Calculated properties

In7SnO12 (space group Pa-3) by DFT (r2SCAN) → computed E<sub>g</sub> 0.00 eV
Al<sub>2</sub>SiSe (space group I-42d, No. 122) by DFT (r2SCAN) → computed E<sub>g</sub> 1.46 eV
Ti<sub>3</sub>W<sub>2</sub>O<sub>12</sub> (titanium tungsten oxide) (space group Pbcn, No. 60) by hybrid DFT (HSE06) → computed E<sub>g</sub> 3.73 eV
NaSrCaGeN<sub>3</sub> (space group C2/m, No. 12) by hybrid DFT (HSE06) → computed E<sub>g</sub> 2.88 eV
Ga4Al2O9 (space group P-3c1) by hybrid DFT (HSE06) → computed E<sub>g</sub> 5.59 eV
TlAlSe<sub>3</sub> (thallium aluminum selenide) (space group Cc, No. 9) by hybrid DFT (HSE06) → computed E<sub>g</sub> 1.42 eV
Ga<sub>4</sub>SiSe<sub>4</sub> (space group I-4, No. 82) by hybrid DFT (HSE06) → computed E<sub>g</sub> 2.31 eV
Al<sub>2</sub>O<sub>3</sub> (aluminum oxide) (space group C2/m, No. 12) by hybrid DFT (HSE06) → computed E<sub>g</sub> 6.16 eV [observed: Al2O3 (R-3c): band gap = 8.8 eV]